crystal & symmetry & system & method & remark & result & measured \\
\hline
Ti$_{3}$Zn$_{2}$Ga (1 0 0) surface & Cmmm, orthorhombic & 4.0 Å thick film & r²SCAN & - & density of states within about 0.2 eV of the Fermi level 1.918 states/eV per atom & - \\
DyMoB$_{4}$ & Pbam, orthorhombic & - & HSE06 & - & largest spin moment on one atom 5.011 μB & - \\
CrRhAs (10$\bar{1}$0) surface & P$\bar{6}$2m, hexagonal & 5.5 Å thick film & PBEsol+DMFT & not the ground state & largest lasting moment of a d shell in the paramagnet 4.214 μB; largest instantaneous moment of a d shell 4.320 μB & - \\
ordered Hf$_{0.8}$Zr$_{0.2}$S$_{1.8}$Te$_{0.2}$ & P3m1, trigonal & neutral Va$_\text{S}$ defect (site 5 of 9), 45-site supercell & rVV10 & - & density of states within about 0.4 eV of the Fermi level 0.320 states/eV per atom & - \\
MoRh$_{2}$Al (1 1 0) surface & P4/mmm, tetragonal & 9.9 Å thick film & r²SCAN+D3(BJ)+SOC & - & surface energy 3.1 J/m² & - \\
Lu$_{3}$Al$_{5}$O$_{12}$ garnet & - & - & r²SCAN & - & theoretical widest gap near the Fermi level 5.292 eV; theoretical gap between filled and empty levels 5.292 eV & band gap = 7.0 eV (garnet) \\
stannite Cu2ZnGeSe4 & I-42m & Cr substituting for Cu, 1 in 8 & HSE06 & doubtful & net spin moment of the cell 4.998 μB; largest spin moment on one atom 4.020 μB & - \\
RaCa2Sb2 & P-3m1 & Sn substituting for Sb, 1 in 12 & PBEsol+SOC & doubtful: the moment doesn't fit the electron count, so bands are partly filled on this k-mesh & net spin moment of the cell 0.650 μB; largest spin moment on one atom 0.128 μB; largest orbital moment on one atom, in size 0.037 μB & - \\
BaZnSi & P6$_{3}$/mmc, hexagonal & - & r²SCAN & - & lattice constant a 4.350 Å; lattice constant c 9.848 Å & a = 4.387, c = 9.683 Å (diffraction) \\
Pt$_{9}$Sn$_{2}$Sb & P4/mmm, tetragonal & Fe$_\text{Pt}$ defect (site 2 of 4), on 1 of 18 sublattice sites & PBEsol & - & density of states within about 0.4 eV of the Fermi level 0.565 states/eV per atom; spin polarisation near the Fermi level -17.78 %; net spin moment of the cell 2.01 μB; largest spin moment on one atom 2.525 μB & - \\
ordered Ba$_{2}$Zn$_{0.25}$Hg$_{0.75}$O$_{3}$ & P1, triclinic & - & HSE06 & - & volume 19 Å³ per atom & - \\
ordered Mg$_{0.8}$Cd$_{0.2}$Te & R3m, rhombohedral & neutral Va$_\text{Te}$ defect (site 1 of 5), supercell size: 30 atoms, reference: pure elements & HSE06 & - & formation energy 3.6 eV & - \\
LaIrSiN & P4/nmm & - & vdW-DF & - & density of states within about 0.4 eV of the Fermi level 0.328 states/eV per atom & - \\
Sc4FeCoSi2Ge2 & Cm & - & PBEsol & - & bulk modulus 124 GPa & - \\
rock-salt GaN & Fm-3m & (110) surface, 10.5 Å film & HSE06 & - & ionization energy 5.2 eV & GaN (P63mc): ionisation energy = 7.5 eV (p-type; sum of electron affinity and band gap) \\
Na2CdSiSe4 & I-42m & (100) surface, 11.2 Å film & vdW-DF3-opt2 & doubtful: it includes the strain energy of another functional's geometry & surface energy 0.3 J/m² & - \\
Au4Zn & R-3m & (10-11) surface, 10.0 Å film & PBEsol & - & surface energy 1.1 J/m² & - \\
Hf$_{2}$TiGeO$_{8}$ & Cmmm, orthorhombic & Si$_\text{Ge}$ defect, on 1 of 4 sublattice sites & DD-RSH-CAM & - & theoretical widest gap near the Fermi level 4.486 eV; theoretical gap between filled and empty levels 4.486 eV & - \\
Al & I4/mmm, tetragonal & Mg$_\text{Al}$ defect, on 1 of 36 sublattice sites & r²SCAN & - & lattice constant a 2.822 Å; lattice constant c 4.035 Å; mean distance from the doped site to its 12 nearest neighbours 2.861 Å; change in volume per atom 0.929 % & - \\
BaZn (10$\bar{1}$0) surface & P6$_{3}$/mmc, hexagonal & 12.0 Å thick film & HSE06 & - & density of states within about 0.2 eV of the Fermi level 0.674 states/eV per atom & - \\
IrInO$_{4}$ (0 0 1) surface & P2/c, monoclinic & 5.3 Å thick film & r²SCAN & - & work function 5.9 eV & - \\
wolframite-type ScNbO4 & P2/c & Sn substituting for Nb, 1 in 8 & HLE17 & - & net spin moment of the cell 1 μB; largest spin moment on one atom 0.291 μB & - \\
Sn$_{2}$Ge$_{2}$Si$_{3}$ & P1, triclinic & P$_\text{Si}$ defect (site 5 of 6), on 1 of 12 sublattice sites & PBEsol & - & theoretical gap between filled and empty levels 0.000 eV & - \\
La2Ni4AlP3 & P-4m2 & Hg substituting for Al, 1 in 4 & r²SCAN & - & substitution energy 1.6 eV & - \\